| Compound | Space group | Case | measured | Theory | Remark | Result |
|---|---|---|---|---|---|---|
| Ni₁₄PtFe | Amm2 | (100) biaxial strain, ε = -2.25% | - | EAM (force field) | - | V/N 11 Å³ per atom |
| SnCoMnTi | F4̄3m | - | - | HSE06 | - | ν_VRH 0.229; vL (polycrystal) 6.626 km/s; aggregate shear-wave velocity VS 3.930 km/s; elastic Debye temperature θD 544.2 K |
| IrHf | P4/mmm | - | - | LDA | - | elastic Debye temperature θD 253.8 K |
| Co₂NbSi | Fm3̄m | - | - | MACE-MPA-0 (machine-learned potential) | - | ΔEf -0.4 eV per atom |
| PbGe₂Si₅ | Pmm2 | - | - | MS2 | - | calculated bandgap 0.3 eV |
| TiTaMoCo | Imm2 | - | - | r²SCAN | - | net magnetization 0.3 μB per atom |
| C10H18Br2N4S2Sn | P-1 | +2.4% uniaxial strain along [010], other dimensions held | - | r²SCAN+D3(BJ) | doubtful: the cells may differ in a second way, such as a distortion that only some of them made, so their differences needn't come from the stated change | conduction-band effective mass 2.58 m₀ |
| MgCaPH | P6₃mc | - | - | MACE-MPA-0 (machine-learned potential) | - | minimum optical phonon frequency ω_min at the Γ point (imaginary modes negative) 109.0 1/cm |
| Al₂Ag₂S₃Te | C2 | - | - | PBEsol | - | elastic Debye temperature θD 242.2 K |
| Al₆Nb₂Ta₃ | Cmmm | - | - | r²SCAN | - | V/N 16 Å³ per atom |
| Al₅RhTi₂ | C2/m | - | - | PBEsol | - | elastic Debye temperature θD 485.6 K |
| Bi₂Sr₂O₂Se₃ | C2/m | under 4 GPa pressure | Bi2Sr2O2Se3 (P21/c) at ambient pressure: volume = 24.33 Å³/atom (295 K, diffraction) | PBEsol | - | V/N 22 Å³ per atom |
| TiHf₃C₂Se₂ | P3̄m1 | - | - | PBEsol | - | density of electronic states g(E) within roughly 0.4 eV on either side of the Fermi level 0.216 states/eV per atom |
| Zn₃MgS₂Se₂ | Cmm2 | - | - | r²SCAN | - | ΔEf -1.1 eV per atom |
| Ru₆TaTi₅ | Cmmm | (100) biaxial strain, ε = -3% | - | PET-OMat-S (machine-learned potential) | - | V/N 14 Å³ per atom |
| V₂Zr₄Ge₅ | Ibam | - | - | r²SCAN | - | density ρ 7.254 g cm⁻³; mean nearest-neighbour (NN) spacing 2.620 angstrom; lattice parameter a 8.250 angstrom; lattice constant b 17.35 angstrom; cell parameter along the c axis 5.308 angstrom; mean radius of the first coordination shell around the zirconium site 2.990 angstrom |